monoclinic ordered ZrS1.25Te0.75 [Pm] by PBE+D3(BJ) => mean distance from the Zr site to its first shell of neighbours 2.571 Å
PbZnTe2 [R-3m] by AM05 => formation energy -0.2 eV/atom
trigonal RuCoNiSi6 [P3m1], at a pressure of 10 GPa by PBE => density of states within about 0.2 eV of the Fermi level 0.334 states/eV per atom
LaBiAl2O6 [I-42m], -1.5% uniaxial strain along [001], other dimensions held by r2SCAN => mean electron effective mass 0.30 m_e
SnGeSeTe [Pmn21], +1.5% uniaxial strain along [100] by GW (G0W0 from PBE) => calculated smallest direct gap 0.709 eV
tetragonal BiInH6 [P4/mmm], ordering with P4/mmm symmetry, 33% of pairs unlike by PBE (remark: doubtful: it includes the strain energy of another functional's geometry) => energy relative to the Fm-3m order 9.298 meV/atom
trigonal PbSi3C3Sn [P3m1] by SevenNet-l3i5 (machine-learned potential) (remark: doubtful: it relaxed to a cell whose proportions differ from the given one's by over 8%) => lowest optical phonon at the zone centre (negative if imaginary) 38.22 cm⁻¹
cubic Sr4Bi3 [I-43d] by LDA => volume 35 Å³/atom; vs experiment: volume 36.81 Å³/atom (diffraction)
orthorhombic Ta2O5 [Cmmm] by SevenNet-0+D3(BJ) (machine-learned potential) => energy relative to the I4/mmm structure -156.0 meV/atom
monoclinic ordered Si0.5Ge2.5N4 [Cc], -1.6% equibiaxial strain in (001) by PBEsol => longest distance from Si to its first shell of neighbours 1.746 Å, strain normal to the (001) plane 1.070 %
InGaPAs [P3m1], -2.4% biaxial strain in the (0001) plane by PET-OMAD-S (machine-learned potential) (remark: without LO-TO splitting) => highest zone-center phonon frequency 319 cm-1
rocksalt TaC [Fm-3m] by LDA => density of states within about 0.2 eV of the Fermi level 0.310 states/eV per atom, mean Fermi velocity 9.647 10⁵ m/s
ReO3-type FeF3 [Pm-3m] by PBE+U => largest spin moment on one atom 4.487 μB; vs experiment: FeF3 (pyrochlore, Fd-3m): ordered moment 3.32 μB (for Fe, neutron diffraction)
cubic CuCr4AlS8 [F-43m] by BLYP => net magnetic moment 0.9 μB/atom
orthorhombic HfZrTi2N4 [Pmmm] by SevenNet-l3i5 (machine-learned potential) => volume 11 Å³/atom
monoclinic GeSi2N4 [Pm], [010] axis strained uniaxially by -2% by PET-OMAD-S (machine-learned potential) => energy relative to the unstrained cell 6.029 meV/atom, uniaxial stress, positive in tension -8.763 GPa